Calculated properties

crystal, space group, system, functional, remark, result, experiment
HgAs2(10-11) slab, No. 164, 5.6 Å film, HSE06, -, calculated band gap 0.00 eV, -
HfV2MoO10, Pmn21, "Ti substituting for V (site 2 of 2), 1 in 4", r²SCAN, "doubtful: the moment doesn't fit the electron count, so bands are partly filled on this k-mesh", calculated widest gap near the Fermi level 2.379 eV; calculated gap between filled and empty levels 0.000 eV, -
ZrRu3C, No. 221, "Y-for-Zr substitution, 1 in 8", OFR2, doubtful: it includes the strain energy of another functional's geometry, substitution energy 0.35 eV, -
Hf5Te4, No. 87, "Mo-for-Hf substitution (12-fold site), 1 in 15", r²SCAN, -, density of states within about 0.4 eV of the Fermi level 0.476 states/eV per atom, -
Pd2SnP, Pnma, "S substituting for P, 1 in 8", HSE06, doubtful: it includes the strain energy of another functional's geometry, substitution energy 0.50 eV, -
Mg5Pt6Ni, No. 71, "neutral B at an interstitial site, 36-atom cell, from the pure elements", r²SCAN, -, formation energy -0.44 eV, -
In2Ga4P5As, No. 156, -, sX-LDA, -, calculated widest gap near the Fermi level 1.154 eV; calculated gap between filled and empty levels 1.154 eV, -
UAg2Tl2Se4, No. 12, -, PET-OMat-S (machine-learned potential), -, volume 27.1 Å³ per atom, "volume 25.67 Å³/atom (100 K, diffraction)"
FeIrB, No. 43, -, PBEsol, without LO-TO splitting, highest zone-center phonon 779 cm⁻¹, -
Sr2Mg4Sn3Bi, No. 115, "neutral Mg-site vacancy (site 2 of 3), 30-atom cell", r²SCAN, doubtful, density of states within about 0.4 eV of the Fermi level 0.276 states/eV per atom, -
AgZnPS4(100) slab, No. 82, 11.3 Å film, r²SCAN, -, ionization energy 6.30 eV, -
MgAg2GeSe4, I-4, "(100) surface, 14.8 Å film", HSE06, -, ionization energy 6.60 eV, -
Ca2Ru2O7, No. 141, "Pb-for-Ru substitution, 1 in 8", PET-MAD-S 1.6 (machine-learned potential), -, substitution energy 1.22 eV, -
Ag5CuAl4, No. 6, "Au-for-Ag substitution (site 4 of 5), 1 in 20", HSE06, -, substitution energy -0.50 eV, -
ZrGaSe(100) slab, No. 129, 7.3 Å film, HISS, -, work function 4.41 eV, -
Nb3WC4, No. 166, "Ta-for-W substitution, 1 in 4", r²SCAN, -, substitution energy -1.88 eV, -
Ag2Zn3Ga2(001) slab, No. 12, 6.5 Å film, PBEsol, -, surface energy 0.75 J/m², -
BaSr2Fe2O6, I4/mmm, -, HISS, not the ground state, largest spin moment on one atom 4.047 μB, -
Mg2AuGa2, No. 12, "Hg-for-Au substitution, 1 in 6", TM, doubtful: it includes the strain energy of another functional's geometry, substitution energy 0.81 eV, -
VW3B8, No. 191, -, LDA, doubtful: it includes the strain energy of another functional's geometry, energy of mixing from VB2 and WB2 in the P6/mmm structure -1.760 meV/atom, -
Cu, Fm-3m, "In substituting for Cu, 1 in 27", r²SCAN+SOC, -, density of states within about 0.4 eV of the Fermi level 0.267 states/eV per atom, -
rhombohedral B13C2, -, "N-for-B substitution (next to 5 B and 1 C), 1 in 52", r²SCAN, -, substitution energy 0.29 eV, -
InNbO3, -, "neutral Nb-site vacancy in a sheet, 30-atom cell", HISS, "doubtful: differences from other cells or methods may come from unequal k-meshes, smearings or other settings", largest spin moment on one atom 0.176 μB, -
GaS, No. 166, "Ru-for-S substitution, 1 in 14", r²SCAN+rVV10, -, substitution energy 4.68 eV, -
HfNbRh6, No. 123, -, PBEsol, -, volume 14.5 Å³ per atom, -
Cs2IrClBr5, I4mm, "(100) surface, 3.7 Å film", r²SCAN+D3(BJ)-ATM, -, electron affinity 5.82 eV, -
Mo3VTe8, Imm2, "neutral Mo vacancy (site 2 of 2), 24-atom cell", optB88-vdW, -, density of states within about 0.4 eV of the Fermi level 0.446 states/eV per atom; net spin moment of the cell 0.001 μB; largest spin moment on one atom 0.001 μB, -
HfFe4Pt, No. 216, -, rSCAN, -, density of states within about 0.4 eV of the Fermi level 0.704 states/eV per atom; spin polarisation near the Fermi level -52.28 %; largest spin moment on one atom 2.555 μB, -
Cu2GeS3, No. 44, "In-for-Ge substitution, 1 in 5", r²SCAN, -, substitution energy -0.90 eV, -
Cu6Zn5Ge, No. 10, -, HSE06, -, density of states within about 0.4 eV of the Fermi level 0.215 states/eV per atom, -
ZnBi2O6(10-11) slab, No. 162, 9.7 Å film, PBEsol, -, ionization energy 7.32 eV, -
tetragonal double perovskite Cs2AgAuCl6(100) slab, -, 10.8 Å film, HISS+SOC, -, electron affinity 4.73 eV, -